First-principles data

K2 O8 S2 Zn1 (P2_1/c, No. 14)
functional: HSE06
calculated band-gap energy: 6.68 eV

Cl6 Cs1 Th1 Tl1 (P-31c, No. 163)
functional: r2SCAN+rVV10
calculated band-gap energy: 4.21 eV

Cs1 F3 Tl2 (Pmc2_1, No. 26)
functional: HSE06
calculated band-gap energy: 3.23 eV

As3 La1 Y2 (Immm, No. 71)
functional: HSE06
calculated band-gap energy: 0.00 eV

Ca1 Ir1 N1 Si1 (P4/nmm, No. 129)
functional: r2SCAN
calculated band-gap energy: 0.00 eV

Ca2 O17 P6 (P2_1, No. 4)
functional: HSE06
calculated band-gap energy: 7.39 eV

C10H10N2O3 (P-1)
functional: HSE06
calculated band-gap energy: 3.05 eV

Ba1 Pd2 S3 (P4_12_12, No. 92)
functional: HSE06
calculated band-gap energy: 1.79 eV

Te4 Zr5 (I4/m, No. 87)
functional: HSE06
calculated band-gap energy: 0.00 eV

Fe2 Ir3 Rh1 (Cmcm, No. 63)
functional: HSE06
calculated band-gap energy: 0.00 eV

K2PdP2S6 (Pnma)
functional: HSE06
calculated band-gap energy: 2.24 eV

Sr2CeIrO6 (P21/c)
functional: HSE06
calculated band-gap energy: 1.27 eV
experiment: band gap = 0.3 eV (activation fit to high-temperature resistivity)

Cl3 Cs1 Na1 Rb1 (P2_1/m, No. 11)
functional: HSE06
calculated band-gap energy: 5.99 eV

C8H12ClN3O (P-1, No. 2)
functional: r2SCAN+rVV10
calculated band-gap energy: 3.83 eV

Co1 La2 N1 P1 (P2_1/m, No. 11)
functional: r2SCAN
calculated band-gap energy: 0.00 eV

C15H12ClN3O4 (Cc)
functional: HSE06
calculated band-gap energy: 2.87 eV

LaBr2F (P63/mmc)
functional: r2SCAN+rVV10
calculated band-gap energy: 4.09 eV

Br1 Cl1 Pu1 (P3m1, No. 156)
functional: HSE06
calculated band-gap energy: 0.00 eV

Cl4 Re1 S1 Te1 (I-4, No. 82)
functional: HSE06
calculated band-gap energy: 3.30 eV

Br4 Cl2 Pu1 Rb2 (C2/m, No. 12)
functional: HSE06
calculated band-gap energy: 2.33 eV

NiRh3 (Pmmm)
functional: r2SCAN
calculated band-gap energy: 0.00 eV

Br2 I4 Pt1 Tl2 (C2/m, No. 12)
functional: HSE06
calculated band-gap energy: 1.25 eV

Pt2 Rh6 W1 (C2/m, No. 12)
functional: HSE06
calculated band-gap energy: 0.00 eV

antifluorite Rb2Se (Fm-3m)
functional: HSE06
calculated band-gap energy: 2.72 eV